{"compound": "GaN", "space_group": "P42/mnm", "method": "PET-OMAD-S (machine-learned potential)", "cell volume per atom [Å^3/atom]": 11.9, "experimental value": "GaN (P63mc): volume = 11.52 Å³/atom (diffraction)"}
{"compound": "W3MoS3Se5", "space_group": "P3m1", "method": "PET-MAD-S 1.6+D3(BJ) (machine-learned potential)", "cell volume per atom [Å^3/atom]": 19.6}
{"compound": "Co1 F6 Ru1", "space_group": "R-3, no. 148", "system": "pressurized to 3 GPa", "method": "DFT (r2SCAN)", "cell volume per atom [Å^3/atom]": 11.6}
{"compound": "Pr1 Ru1 Si1", "space_group": "P4/nmm, no. 129", "method": "DFT (r2SCAN)", "cell volume per atom [Å^3/atom]": 21.0, "experimental value": "volume = 20.15 Å³/atom (diffraction)"}